Computed values

CS₂ (space group R-3c), at 1 GPa
functional: rVV10
electron band mass: 1.65 mₑ

SrCu₂SbF₈ (space group P-1)
functional: r2SCAN
magnetic moment per atom: 0.08 Bohr magnetons per atom

Zr4RuGa (space group P4/mcc)
functional: PET-OMat-S (machine-learned potential)
C44: 35.51 GPa
Poisson's ratio (Hill): 0.390
polycrystalline P-wave velocity: 4.269 km s⁻¹
isotropic aggregate V_S: 1.812 km s⁻¹
θ_D^el: 223.4 K

orthorhombic MgSiN2 (space group Pna21)
functional: r2SCAN
electron band mass: 0.36 mₑ

Cs₂NiTe₂ (space group C2/m)
functional: HSE06
remark: doubtful: it includes the strain energy of another functional's geometry
ΔH_f: -0.84 eV/atom

cubic Mn3Ga (space group Fm-3m), at 3 GPa
functional: r2SCAN
remark: doubtful: the cell isn't fully relaxed
electronic DOS in a window of about ±0.2 eV centered on the Fermi energy: 0.740 states/eV per atom
avg. Fermi velocity v_F: 2.520 10⁵ m/s
spin polarization around the Fermi energy: -14.51 %
maximum site-projected spin moment: 3.667 μ_B
observed: Mn3Ga (I4/mmm) at ambient pressure: ordered moment = 3 μB (powder, for Mn, neutron diffraction)

CH₄N₂Se (space group P4/nmm), at 0.5 GPa
functional: G0W0+BSE
binding energy of the lowest zero-momentum exciton: 1.794 eV
RI at 589 nm (incl. excitons): 1.786

Ba₆Se₄S (space group C2/m), -2% biaxial strain in the (100) plane
functional: PBEsol
mean atomic volume: 36.7 Å³ per atom